lutetium dihydride (LuH2) (Fm-3m, No. 225), at the lattice parameters of LaH2 by LDA → C44 27.00 GPa, ν (Hill average) -0.094, isotropic aggregate VP 2.738 km/s, transverse elastic wave velocity in the polycrystal 2.018 km/s, Debye temperature derived from elastic moduli 266.5 K
aluminum (Al) by PBEsol → C44 38.82 GPa [lab value: C44 28.34 GPa (single crystal, 298 K)]
Ni3Ag4 (I4/mmm, No. 139) by EAM (force field) → C44 59.54 GPa, ν (Hill average) 0.350, isotropic aggregate VP 4.086 km/s, transverse elastic wave velocity in the polycrystal 1.964 km/s, Debye temperature derived from elastic moduli 267.2 K
GaB4N5 (R3m, No. 160) by PET-MAD-S 1.6 (machine-learned potential) → C44 196.1 GPa, ν (Hill average) 0.188, Vickers hardness HV from an empirical formula 36.40 GPa, isotropic aggregate VP 11.94 km/s, transverse elastic wave velocity in the polycrystal 7.397 km/s, Debye temperature derived from elastic moduli 1276 K
Al2PAs (R3m, No. 160) by PET-OMAD-S+D3(BJ) (machine-learned potential) → C44 33.53 GPa
Lu3AsSe3 (R3m, No. 160) by PET-OMat-S (machine-learned potential) → C44 27.25 GPa, ν (Hill average) 0.275, isotropic aggregate VP 3.226 km/s, transverse elastic wave velocity in the polycrystal 1.798 km/s, Debye temperature derived from elastic moduli 206.4 K
Ru4SiGe3 (R3, No. 146) by SevenNet-l3i5 (machine-learned potential) → C44 38.82 GPa, ν (Hill average) 0.348, isotropic aggregate VP 4.712 km/s, transverse elastic wave velocity in the polycrystal 2.275 km/s, Debye temperature derived from elastic moduli 312.8 K
indium(III) nitride (InN) by GFN1-xTB (tight binding) → C44 22.90 GPa, ν (Hill average) 0.335, Vickers hardness HV from an empirical formula 4.305 GPa, isotropic aggregate VP 4.322 km/s, transverse elastic wave velocity in the polycrystal 2.155 km/s, Debye temperature derived from elastic moduli 277.7 K [lab value: Vickers hardness 11.2 GPa, Debye temperature 660 K (wurtzite, calorimetric, calorimetry); InN (P63mc): C44 55 GPa (film, grazing-incidence inelastic x-ray scattering)]